First-principles data

When tetragonal Li₂SrSiS₄ in I4̄2m is calculated with r2SCAN, the volume is 20 Å³/atom.
When hexagonal LuPtP in P6̄m2 is calculated with r2SCAN, the volume is 18 Å³/atom.
When cubic Sc₃CSb in Pm3̄m is calculated with r2SCAN, the volume is 18 Å³/atom.
When rhombohedral ordered Ge₀.₅Si₀.₅O₂ in R3̄ is calculated with r2SCAN, the volume is 24 Å³/atom.
Measurements on Yb2CdSb2 (Cmc21) find a volume of 28.87 Å³/atom (120 K, diffraction). We ran r2SCAN+rVV10 on orthorhombic Yb₂CdSb₂ in Cmc2₁ and found that its volume is 28 Å³/atom.
In the lab, CsCu2Cl3 (Cmcm) shows a volume of 26.32 Å³/atom (diffraction). When CsCu2Cl3 in Cmcm is calculated with r2SCAN+rVV10, the volume is 24 Å³/atom.
We ran r2SCAN+rVV10 on rhombohedral Rb₂Sn(OH)₆ in R3̄ and found that its volume is 11 Å³/atom.
We ran r2SCAN on Li3Zn4TaSe8 in P-4 and found that its volume is 24 Å³/atom.